When CsTaS3 (No. 186) is calculated with DFT (PBE), the calculated electronic band gap is 0.5 eV.
We ran HSE06@PBE on Na3SbSeS3 (No. 160) ((0001) plane strained biaxially by -2.25%) and found that its calculated electronic band gap is 2.8 eV.
When a nanosheet of CAsH6F is calculated with GLLB-SC, the calculated electronic band gap is 8.8 eV.
When vacancy-ordered double perovskite Cs2SnCl6 (Fm-3m) (-1% biaxial strain in the (110) plane) is calculated with DFT (PBE), the calculated electronic band gap is 2.6 eV. Measurements on unstrained Cs2SnCl6 (cubic vacancy-ordered double perovskite, Fm-3m) find an optical gap of 3.97 eV (powder, UV-visible reflectance/absorption).